First-principles data

compound & symmetry & system & theory & remark & result & expt. \\
\hline
TaNbCo4 & F-43m & - & DFT-PBEsol & doubtful: the average over energy may be far from the value at the Fermi level itself, and can even change the other way & spin polarisation near the Fermi level -6.26 % & - \\
Ga3NAs2 & Imm2 & (100) surface, 7.6 Å film & DFT (LDA) & - & calculated band gap 1.13 eV & - \\
CoSi$_2$ & - & (110) film, about 9 Å thick, with vanadium in place of the outermost silicon & vdW-DF-C09 & - & work function 4.29 eV & - \\
RhAl$_3$(110) & P4/mmm, tetragonal & t$_{film}$ = 4.0 Å & DFT-PBEsol & - & work function 4.51 eV & - \\
YSc$_2$InN$_4$(100) & I4/mmm, tetragonal & t$_{film}$ = 4.6 Å & DFT-r2SCAN & - & calculated band gap 1.50 eV & - \\
Hf$_2$ZrS$_6$ & P$\bar{3}$1m, trigonal & sheet, 1L nanosheet & HSE06@PBE & - & electron affinity 4.80 eV & - \\
Sb2S3 & C2/m & - & HSE06@PBE & - & calculated smallest direct gap 1.579 eV & Sb2S3 (Pnma): smallest direct gap 1.72 eV (single crystal, direct, optical absorption) \\
RbO(100) & Immm, orthorhombic & t$_{film}$ = 8.3 Å & SevenNet-l3i5 (machine-learned potential) & - & surface energy 0.35 J/m2 & - \\
TaPtSi$_2$(100) & Pmn2$_1$, orthorhombic & t$_{film}$ = 5.2 Å & DFT-PBE & - & work function 4.70 eV & - \\
Sc2AlN3 & Cmc21 & (100) surface, 5.3 Å film & DFT-PBEsol & - & surface energy 1.58 J/m2 & - \\
HfPdBi & I4mm, tetragonal & - & r2SCAN+SOC & - & density of states within about 0.2 eV of the Fermi level 0.469 states/eV per atom; mean Fermi velocity 5.240 10⁵ m/s & - \\
CoNiGeSi3 & - & (11-20) film, about 8 Å thick & DFT-r2SCAN & - & work function 5.02 eV & - \\
ordered In$_{0.5}$Ga$_{0.5}$As$_{0.5}$Sb$_{0.5}$(11$\bar{2}$0) & P3m1, trigonal & t$_{film}$ = 8.6 Å & DFT-PBEsol & - & mean distance to the nearest neighbour 2.558 Å; distance between the film's outermost nuclei 7.590 Å; shortest distance between two atoms 2.452 Å & - \\
SnSSe & C2/m, monoclinic & - & DFT-r2SCAN & - & calculated band gap 1.00 eV & SnSSe (alloy, P-3m1): band gap 1.59 eV (nanostructure, diffuse reflectance) \\
CuNiAl(100) & I4mm, tetragonal & t$_{film}$ = 4.4 Å & DFT-PBEsol & - & work function 4.49 eV & - \\
ordered Hf$_{0.5}$Ti$_{0.5}$S$_2$ & P2/m, monoclinic & sheet, 1L nanosheet & SevenNet-l3i5+D3(BJ) (machine-learned potential) & - & cleavage energy 0.47 J/m2 & - \\